First-principles data

crystal; space group; system; measured; theory; remark; lattice thermal conductivity κL along c at room temperature [W/m-K]
chalcopyrite Ga₀.₅Al₀.₅As; -; -; Ga0.5Al0.5As (alloy, F-43m): thermal conductivity = 11 W/(m K) (alloy); DFT (PBEsol); doubtful; 33.16
trigonal ordered ZnS₀.₆₂₅Te₀.₃₇₅; #156; -; -; r2SCAN meta-GGA; doubtful; 6.251
CdI2-type HfS₂; -; -; -; r2SCAN+D3(BJ); doubtful: two programs disagree under rVV10; 2.776
rhombohedral MgZn₆Se₇; #160; -; -; DFT (PBEsol); doubtful; 10.62
rhombohedral CdAlSbTe; #160; -; -; r2SCAN meta-GGA; doubtful; 7.176
trigonal NaGaSe₂; #164; -; -; r2SCAN meta-GGA; -; 1.404
hexagonal CsZnSb; #194; -; -; r2SCAN meta-GGA; doubtful; 1.260
3R-MoS2; R3m; +3% uniaxial strain along [0001]; unstrained MoS2 (P63/mmc): thermal conductivity = 4.75 W/(m K) (along c, 295 K, time-domain thermoreflectance); r2SCAN+D3(BJ); doubtful: two programs disagree under rev-vdW-DF2; 1.764
HgZnTe2; R3m; -; -; r2SCAN meta-GGA; doubtful; 1.494
Ga4SnSb2Te; I-42m; -; -; r2SCAN meta-GGA; doubtful; 12.80
rhombohedral ordered ZnS₀.₂Se₀.₆Te₀.₂; #160; -; -; r2SCAN meta-GGA; doubtful; 7.982
rhombohedral ordered Al₀.₂Ga₀.₈P₀.₈Sb₀.₂; #160; -; -; r2SCAN meta-GGA; doubtful; 14.50
trigonal HfSnS₄; #164; -; -; rVV10; doubtful; 1.650
3R-CuGaO₂; -; -; -; r2SCAN meta-GGA; doubtful; 48.28
CuAu-ordered CuAlS₂; -; pressure: 9 GPa; -; DFT (PBEsol); doubtful: two programs disagree under PBEsol; 6.863
InAlN2; P3m1; -; -; DFT (PBEsol); doubtful: two programs disagree under PBEsol; 74.50